DFT results

Ga₃Be₂BO₈ [R3] was studied in r2SCAN meta-GGA, where its volume per atom equals 10.0 Å³ per atom. HgBa₂Se₃ [Pnma] was studied in r2SCAN+rVV10, where its volume per atom equals 31.1 Å³ per atom. Zn2InOF5 [P21] was studied in r2SCAN+rVV10, where its volume per atom equals 12.3 Å³ per atom. Within r2SCAN meta-GGA, BiTmO₃ [R3̄] is found to have a volume per atom of 14.9 Å³ per atom. Within r2SCAN meta-GGA, Ta₃AlSr₂O₁₁ [R3̄c] is found to have a volume per atom of 11.8 Å³ per atom. Within r2SCAN meta-GGA, Pt2Al [I4/mmm] is found to have a volume per atom of 14.6 Å³ per atom. Within r2SCAN+rVV10, Sc2SCl2 [P-3m1] is found to have a volume per atom of 20.6 Å³ per atom. Within r2SCAN meta-GGA, Al₂Hg₂Sb₂TeSe [Cmm2] is found to have a volume per atom of 30.9 Å³ per atom. Within r2SCAN meta-GGA, TaTiMgN₃ [P6₃mc] is found to have a volume per atom of 10.0 Å³ per atom. Within HSE06 hybrid DFT, SrBiO3 [P21/c] is found to have a volume per atom of 15.4 Å³ per atom. Experiment gives it a volume of 15.38 Å³/atom (diffraction). BaGeN2 [Cmce] was studied in r2SCAN meta-GGA, where its volume per atom equals 16.6 Å³ per atom. Within r2SCAN meta-GGA, MnSb₇ [R3̄m] is found to have a volume per atom of 27.8 Å³ per atom. Hf₄MnS₈ [F4̄3m] was studied in r2SCAN+rVV10, where its volume per atom equals 21.5 Å³ per atom. PdMgO₃ [R3̄] was studied in r2SCAN+rVV10, where its volume per atom equals 10.4 Å³ per atom. Within r2SCAN meta-GGA, CuSbTe₂ [R3m] is found to have a volume per atom of 29.2 Å³ per atom. HgMgSeS [R3m] was studied in r2SCAN+rVV10, where its volume per atom equals 25.7 Å³ per atom.